Crystal	Symmetry	Functional	Result	expt.
monoclinic PbCu<sub>2</sub>O<sub>2</sub>	C2/c, no. 15	optB86b-vdW	lattice constant a 8.147 Å; lattice constant b 8.284 Å; lattice constant c 6.090 Å; cell angle β 132.83 degrees	a = 8.223, b = 8.289, c = 6.015 Å (diffraction, on the paper's own axes)
FeB-type LaSi	Pnma, no. 62	PBE+D3	lattice constant a 8.371 Å; lattice constant b 3.948 Å; lattice constant c 5.982 Å	a = 8.38, b = 3.99, c = 6.02 Å (diffraction, on the paper's own axes)
rhombohedral Cr<sub>2</sub>(SO<sub>4</sub>)<sub>3</sub>	R-3, no. 148	PBE0	lattice constant a 8.189 Å; lattice constant c 22.047 Å	a = 8.124, c = 21.944 Å (diffraction)
vacancy-ordered double perovskite Cs<sub>2</sub>SnBr<sub>6</sub>	Fm-3m, no. 225	r2SCAN+D4	lattice constant a 10.887 Å	a = 10.77 Å (powder, diffraction)
Sc5Ga3	P63/mcm	BLYP	lattice constant a 8.169 Å; lattice constant c 6.112 Å	a = 8.067, c = 6.036 Å (Si3Mn5 type)
chalcopyrite AgAlS<sub>2</sub>	I-42d, no. 122	optB88-vdW	lattice constant a 5.749 Å; lattice constant c 10.407 Å	a = 5.707, c = 10.28 Å (chalcopyrite, 298 K)
TlCuSe2	I-42d	rVV10	lattice constant a 6.001 Å; lattice constant c 12.075 Å	a = 5.844, c = 11.65 Å (chalcopyrite, L.T., 298 K)
gamma-CuTi-type TiAg	-	PBEsol	lattice constant a 2.874 Å; lattice constant c 8.045 Å	a = 4.11 Å (tP4)
tetragonal LuAu<sub>2</sub>	I4/mmm, no. 139	BLYP	lattice constant a 3.779 Å; lattice constant c 9.088 Å	a = 3.623, c = 8.875 Å (MoSi2 type)
CoSb3	Im-3	r2SCAN0	lattice constant a 8.990 Å	a = 9.037 Å (skutterudite)
alpha-Sm	R-3m, no. 166	r2SCAN+D4	lattice constant a 3.668 Å; lattice constant c 26.363 Å	a = 3.621, c = 26.25 Å (9R, hexagonal axes)
monoclinic CsBi<sub>4</sub>Te<sub>6</sub>	C2/m, no. 12	BEEF-vdW	lattice constant a 53.424 Å; lattice constant b 4.500 Å; lattice constant c 14.910 Å; cell angle β 100.75 degrees	a = 51.92, b = 4.402, c = 14.512 Å (single crystal, 293 K, single-crystal X-ray diffraction, on the paper's own axes)